| Formula | Symmetry | System | Theory | Remark | Result | experiment |
|---|---|---|---|---|---|---|
| CoNiGeSi | #4 | - | PBEsol | - | N(E) within ~0.2 eV of EF 0.447 states/eV per atom | - |
| rhombohedral graphite (carbon) | - | 2D slab, 1 layer | MS2 | doubtful | work function φ 4.03 eV | C (graphene monolayer on H-terminated SiC, P63/mmc): work function 4.79 eV (monolayer, film, frequency-modulated Kelvin probe force microscopy) |
| GeSb₂Se₄ | #160 | Br_Se (next to 3 Ge), 1 in 16 | rev-vdW-DF2 | - | a 4.046 Å; c lattice constant 39.17 Å; avg. dopant–NN distance (3 neighbors) 2.856 Å; volumetric strain based on volume per atom 1.836 % | - |
| Al₃V₃N₈ | #6 | Va_N[0] (site 8 of 8), 28-atom cell | PBEsol | - | net μ_spin per cell 1 μB; maximum local spin moment 0.316 μB | - |